According to TM, Ag3Co3Mo2 [No. 38] has a calculated band gap of 0.00 eV.
According to PET-OMAD-S (machine-learned potential), ordered W0.5Mo0.5Se3 [No. 156] has a lowest optical phonon at the zone centre (negative if imaginary) of -45.97 cm⁻¹.
At the EV93 level, Ga4Se3S [P63mc] (-1.2% uniaxial strain along [1-100]) shows a mean electron mass of 0.49 electron masses.
At the DFT-r2SCAN level, CaMg2S3 [C2/m] shows a bulk modulus of 72 GPa.
According to DFT-PBEsol, Cr2ScSi2 [No. 139] (remark: not the ground state) has a volume of 14.2 Å³ per atom.
At the DFT-r2SCAN level, ZrTiCo2 [Fm-3m] (-2.4% biaxial strain in the (111) plane, other dimensions held) shows a calculated band gap of 0.00 eV.
At the DFT-r2SCAN level, FeBi2F8 [C2/m] (+1.5% biaxial strain in the (001) plane) shows a net moment of 0.36 μB per atom.
According to optB88-vdW, Ag4MnPd3 [No. 71] (without spin polarization) (remark: doubtful: it includes the strain energy of another functional's geometry) has an energy relative to the ferromagnetic start of 2111 meV per Mn atom.
At the DFT-r2SCAN level, CSe4Y5 [No. 87] shows a calculated band gap of 0.00 eV.
In experiments on AgAlTe2 (I-42d), the volume is 29.31 Å³/atom (diffraction). According to DFT-r2SCAN, AgAlTe2 [Amm2] has a volume of 31.2 Å³ per atom.
According to DFT-PBEsol, Ca4O6Ru [No. 167] has a net moment of 0.18 μB per atom.
According to r²SCAN+D3(BJ), C8H20AsLiO4 [No. 15] (remark: doubtful: two programs disagree under rVV10) has a volume of 8.9 Å³ per atom.
According to r²SCAN+D3(BJ), C12H10Cl2HgN2O4 [No. 2] has a mean electron mass of 5.37 electron masses.
According to DFT-PBEsol, Fe2O3Pr2Se2 [No. 139] has a net moment of 1.19 μB per atom.
According to DFT-PBEsol, NbRb3SeTe3 [No. 160] has an elastic constant C44 of 5.22 GPa.
At the DFT-PBEsol level, Au2In3Sn2 [I4mm] shows a volume of 22.7 Å³ per atom.